Simulation summary

MEAM (force field) run on AlN in R3m, -0.8% uniaxial strain along [0001] finished: volume = 10.4 A^3/atom; vs experimental value: unstrained AlN (P63mc): volume 10.43 Å³/atom (diffraction)
DFT-r2SCAN run on FrNa2AsS4 in I-42m finished: volume = 29.2 A^3/atom
PET-OMAD-S (machine-learned potential) run on hexagonal diamond Si, -1% (11-20) biaxial strain finished: volume = 19.8 A^3/atom; vs experimental value: unstrained Si (Fd-3m): volume 20.02 Å³/atom (300 K, diffraction)
PET-MAD-S 1.6 (machine-learned potential) run on LuInSe2 in R3m, -0.5% biaxial strain in the (0001) plane finished: volume = 27.5 A^3/atom
optPBE-vdW run on magnesite (MgCO3) in R-3c, under 5 GPa pressure finished: volume = 9.2 A^3/atom; vs experimental value: MgCO3 (R-3c) at ambient pressure: volume 9.31 Å³/atom (diffraction)
GFN1-xTB (tight binding) run on monoclinic SnGeSi8 in Cm finished: volume = 23.0 A^3/atom
DFT-r2SCAN run on rhombohedral cadmium indium oxide Cd3In2O6 in R3m finished: volume = 15.0 A^3/atom
SG4 run on monoclinic Sn5GeSi3C in Cm, under 0.5 GPa pressure finished: volume = 24.2 A^3/atom
r²SCAN+SOC run on Hf3NbGa2N2 in P3m1 finished: volume = 15.0 A^3/atom
DFT (LDA) run on orthorhombic intermetallic TaPd2 in Cmcm, +0.8% (001) biaxial strain finished: volume = 15.3 A^3/atom; vs experimental value: unstrained TaPd2 (Immm): volume 15.36 Å³/atom (diffraction)
MACE-MPA-0+D3(BJ) (machine-learned potential) run on 2H-WSe2 in P6_3/mmc, ε_[11-20] = +0.5%, uniaxial finished: volume = 20.7 A^3/atom; vs experimental value: unstrained WSe2 (P63/mmc): volume 20.15 Å³/atom (diffraction)
DFT-r2SCAN run on fluorite-type AuIn2 finished: volume = 23.7 A^3/atom; vs experimental value: volume 22.91 Å³/atom (diffraction)
Stillinger-Weber (force field) run on monoclinic CdZn5STe4Se in Cm finished: volume = 26.8 A^3/atom
DFT-r2SCAN run on tetragonal Li2GaBSe4 in I-4 finished: volume = 20.6 A^3/atom
BEEF-vdW run on rhombohedral Cd3Zn2S4Se in R3m, ε_[11-20] = -1.5%, uniaxial finished: volume = 24.6 A^3/atom
optPBE-vdW run on Hf5Pt3 in P-4m2, +1% uniaxial strain along [001] finished: volume = 19.1 A^3/atom